Computed values

In3AlSb2As2 in #25; HSE06; mean Sb–neighbor distance (4 nearest neighbors): 2.760 angstrom
RbKCu2Se2 in #164; PBEsol; formation energy per atom: -0.65 eV atom⁻¹
In4GaN5 in #44; PBEsol; calculated energy band gap: 0.00 eV; vs experiment: Ga0.2In0.8N (alloy, P63mc): band gap = 0.98 eV (film, 10 K, photoluminescence)
YNiAuZn in #160, ε_biax = +2.25% in the (0001) plane; SevenNet-l3i5 (machine-learned potential) (remark: without LO-TO splitting); top zone-centre optical mode: 169 1/cm
Ba5RaAs3I3 in Cm; r²SCAN; mean atomic volume: 42.9 Å³ per atom
MgZn2AsClI2 in #6; PBEsol; electron effective mass: 0.20 m₀
In5PN2Sb2 in #12; PET-OMat-S (machine-learned potential); compression modulus: 59 GPa
CsRbF2 in #123; DD-r²SCANH; calculated energy band gap: 10.94 eV
CaLa3Pd2Zn4 in C2; PET-OMAD-S (machine-learned potential); VRH shear modulus G: 20.30 GPa; modulus of elasticity (Hill average): 54.99 GPa; maximum zone-centre vibrational frequency of the computational cell: 242.7 1/cm; energy relative to the composition-weighted average of Ca2PdZn2 and La2PdZn2 in their Immm forms: 14.94 meV/atom; Poisson's ratio from the Hill-averaged bulk and shear moduli: 0.354; longitudinal sound speed in the polycrystalline material: 3.570 km s⁻¹
La2LuAlO6 in P21/c, on the lattice of La2LuScO6; optB86b-vdW; calculated minimum direct energy gap: 4.132 eV
HfTi2 in P6/mmm; rev-vdW-DF2; near-Fermi-level density of states (DOS, window half-width ≈ 0.2 eV): 0.903 states/eV per atom; avg. Fermi velocity v_F: 2.676 10⁵ m/s
Co2Ni2GePb in #99; PBEsol; mean atomic volume: 13.5 Å³ per atom
TaCu in #59; r²SCAN; calculated energy band gap: 0.00 eV
CsKCa2P2 in #99; PBEsol on HSE06 bands + spin-orbit coupling; direction-averaged μ_e at 300 K: 78.69 cm²/(V s); 300 K electron mobility parallel to the basal plane: 80.84 cm²/(V s); 300 K electron mobility along the crystallographic c-axis: 74.38 cm²/(V s)
InMoO4F in C2/m, +3% uniaxial strain along [001]; HSE06; calculated minimum direct energy gap: 5.535 eV
gallane in #71, cell parameters taken from AlH3; HSE06+D3(BJ); near-Fermi-level density of states (DOS, window half-width ≈ 0.2 eV): 0.043 states/eV per atom